Simulation summary

Compound & Space group & System & Functional & Volume per atom [A^3/atom] & lab value \\
\hline
CdCl2-type cobalt chloride & - & +0.8% strain applied along the [11-20] axis & rVV10 & 20.9 & unstrained CoCl2 (R-3m): volume 21.09 Å³/atom (diffraction) \\
monoclinic Al$_{2}$PAs & Cm & - & GFN1-xTB (tight binding) & 21.4 & - \\